First-principles data

* Hf6Zn4CdSi (Cmmm): r²SCAN Debye temperature from elastic constants 238.3 K
* Al5InNP3As2 (Pm): SOGGA11 Debye temperature from elastic constants 392.4 K
* Sr2Ca3Ir2 (C2/m): GGA-PBEsol Debye temperature from elastic constants 199.3 K
* Ti3Si (Fm-3m): GGA-PBEsol Debye temperature from elastic constants 388.0 K
* CoPdSn2 (P-3m1): vdW-DF Debye temperature from elastic constants 241.5 K
* HfRhSn (Pnma): GGA-PBEsol Debye temperature from elastic constants 260.9 K
* Ba4PtAu (C2/m): GGA-PBEsol Debye temperature from elastic constants 100.0 K
* CoPtSi2 (Pmc2_1): r²SCAN Debye temperature from elastic constants 470.8 K
* CsTlIn2Cl4 (P2/m), on the lattice of RbTlIn2Cl4: r²SCAN Debye temperature from elastic constants 118.1 K
* MgZn5Te6 (P3m1): GGA-PBEsol Debye temperature from elastic constants 214.9 K
* Sc4SnAsTe2 (P2/m), on the lattice of Sc4GeAsTe2: r²SCAN Debye temperature from elastic constants 342.0 K
* MgS (R3m): r²SCAN Debye temperature from elastic constants 377.6 K
* SrMnGa3 (Pm-3m): GGA-PBEsol Debye temperature from elastic constants 314.0 K
* PdO2F (C222_1), on the lattice of NiO2F: GGA-PBEsol Debye temperature from elastic constants 403.1 K
* FrAuCu2S2 (C2/m): r²SCAN Debye temperature from elastic constants 122.7 K
* LuFeSi (P-62m): PET-OMat-S (machine-learned potential) Debye temperature from elastic constants 337.6 K
* ordered CdS0.5Te0.5 (Pmc2_1): r²SCAN Debye temperature from elastic constants 181.1 K
* B5N4P (Imm2): PET-MAD-S 1.6 (machine-learned potential) Debye temperature from elastic constants 1574 K
* chromium aluminium carbide (R3m): GGA-PBEsol Debye temperature from elastic constants 759.4 K; vs lab value: Cr2AlC (211 MAX phase, P63/mmc): Debye temperature 644 K (from elastic constants)
* Pd2CuSn (P4/mmm): LDA Debye temperature from elastic constants 310.9 K
* K2HgTiSe4 (I-42m): GGA-PBEsol Debye temperature from elastic constants 182.8 K
* Ir2Ga5 (C2/c): r²SCAN Debye temperature from elastic constants 333.8 K
* BeZn4S3Se2 (I-4m2): GGA-PBEsol Debye temperature from elastic constants 351.3 K
* CsRbBa2P2 (P-4m2): AM05 Debye temperature from elastic constants 130.9 K
* BaIn2 (P6/mmm): SG4 Debye temperature from elastic constants 186.9 K
* Ta5Al (C2/m): r²SCAN Debye temperature from elastic constants 267.5 K
* Ag7Au (C2/m): GGA-PBEsol Debye temperature from elastic constants 229.7 K
* stannic selenide (Pbca): GGA-PBEsol Debye temperature from elastic constants 87.55 K; vs lab value: SnSe2 (1T, CdI2-type, P-3m1): Debye temperature 180 K (powder, calorimetric, low-temperature heat capacity)
* RbIrS2 (P63/mmc): r²SCAN Debye temperature from elastic constants 302.7 K
* TiNi3 (Pmmn): MEAM (force field) Debye temperature from elastic constants 470.0 K
* Ti5In3 (Cmmm): GGA-PBEsol Debye temperature from elastic constants 334.9 K
* LaRuPbSi (P2_1/m): GGA-PBEsol Debye temperature from elastic constants 278.7 K